Computed values

PBE+D3 gives zinc blende CdS (F-43m) (+4.5% [001]/[110] shear strain) an energy relative to the unstrained cell of 3.996 meV/atom and a shear stress of 1.122 GPa.
DFT (PBEsol) gives tetragonal SrCr2As2 (I4/mmm) (ε_[001] = +3.6%, uniaxial) a theoretical band gap of 0.0 eV. Experiment gives unstrained SrCr2As2 (I4/mmm) a band gap of 0 eV (metallic, no gap).
PBE+D3(BJ) predicts that monoclinic HfPt3S8 (C2/m) (same cell size and shape as HfPt3Se8) (remark: doubtful) has a hole mass (harmonic mean over directions) of 1.652 m_e.
GLLB-SC predicts that cubic K2TeBr6 (Fm-3m) (P = 2 GPa) has a theoretical smallest direct gap of 3.075 eV.
DFT (PBEsol) gives cubic Ni3Fe (Fm-3m) a magnetic moment of 1.1 μB per atom. In experiments on Fe0.25Ni0.75 (Pm-3m), the saturation moment per atom is 1.22 μB (single crystal, 300 K, atomically ordered, volume magnetization).
DFT (PBE) predicts that MoB (I41/amd) (-2.4% biaxial strain in the (001) plane) (remark: doubtful: the average over energy may be far from the value at the Fermi level itself, and can even change the other way) has a density of states within about 0.2 eV of the Fermi level of 0.315 states/eV per atom.
PET-OMAD-S (machine-learned potential) gives orthorhombic ordered LuTa0.5Nb0.5O4 (Immm) a volume of 13 Å³ per atom.
WC gives EuGe2-type CaSi2 (P-3m1) a density of states within about 0.2 eV of the Fermi level of 0.196 states/eV per atom and a mean Fermi velocity of 6.445 10⁵ m/s.
DFT-LDA predicts that tetragonal ordered Sc0.5Al0.5N (P4/mmm) ((110) biaxial strain, ε_∥ = +1.6%, ε_⊥ = 0) has a lowest optical phonon at the zone centre (negative if imaginary) of 115.9 cm⁻¹.
WC predicts that orthorhombic SnGeSi4 (Imm2) (biaxial ε_∥ = +1.5%, (001) plane) has a theoretical smallest direct gap of 0.216 eV.
PET-OMAD-S (machine-learned potential) predicts that trigonal ordered In0.75Al0.25N (P3m1) has an elastic constant C44 of 47.65 GPa, a Poisson's ratio (Hill average) of 0.327, a Vickers hardness (empirical estimate) of 8.458 GPa, a longitudinal speed of sound in a polycrystal of 5.906 km/s, a transverse speed of sound in a polycrystal of 2.998 km/s and an elastic Debye temperature of 412.7 K.
PBE+U predicts that tetragonal TaVO4 (P-421m) has a largest spin moment on one atom of 1.829 μB.
DFT (PBE) predicts that PdAu3Sn2 (C2/m) (+1.5% biaxial strain in the (001) plane) has a lattice constant a of 14.54 Å, a lattice constant b of 3.521 Å, a lattice constant c of 10.13 Å, a density of 12.20 g/cm³, a mean distance to the nearest neighbour of 2.780 Å and a shortest distance from Pd to its first shell of neighbours of 2.777 Å.
DFT-LDA gives orthorhombic ordered Ge0.1Si0.9 (Imm2) (+4.5% [100]/[001] shear strain) a theoretical smallest direct gap of 0.626 eV.
DFT-LDA predicts that B1 InN (ε_[001] = +1.5%, uniaxial) (remark: without LO-TO splitting) has a highest zone-center phonon of 297 cm⁻¹. As measured, InN (F-43m) has a highest zone-centre phonon of 457 cm⁻¹ (film, Raman scattering).
DFT-LDA predicts that tetragonal ordered In0.75Ga0.25Se (I-42m) (biaxial ε_∥ = -0.5%, (001) plane) has an energy relative to the unstrained cell of 0.247 meV/atom and a mean in-plane stress, positive in tension of -0.323 GPa.
MACE-MPA-0 (machine-learned potential) gives rhombohedral HfCl (R-3m) (remark: doubtful: it includes the strain energy of another functional's geometry) a formation energy of -1.3 eV per atom.
LAK predicts that Pb2SbNbO6 (Amm2) (+2% biaxial strain in the (010) plane, other dimensions held) (remark: doubtful: the k-points may have missed a band edge, or a crossing of bands) has a theoretical band gap of 2.1 eV.
DFT (PBE) gives monoclinic ZrO2 ((100) biaxial strain, ε_∥ = +1.6%, ε_⊥ = 0) an energy relative to the unstrained cell of 7.717 meV/atom and a mean in-plane stress, positive in tension of 6.536 GPa.
DFT (PBEsol) predicts that WGeSi (Cm) (+2.4% uniaxial strain along [100]) has a volume of 14 Å³ per atom.
SevenNet-0 (machine-learned potential) gives monoclinic BaBiO3 (C2/m) (biaxial ε_∥ = +1.5%, (001) plane) a volume of 18 Å³ per atom. Measurements on unstrained BaBiO3 (C2/m) find a volume of 16.42 Å³/atom (diffraction).
PET-OMat-S (machine-learned potential) gives Zn3O4 (Fd-3m) a lowest optical phonon at the zone centre (negative if imaginary) of 114.4 cm⁻¹.
r2SCAN meta-GGA gives tetragonal WMo5 (P4/mmm) (remark: doubtful) a density of states within about 0.2 eV of the Fermi level of 0.485 states/eV per atom.
DFT (PBEsol) gives trigonal KTlCl2 (P-3m1) a volume of 31 Å³ per atom.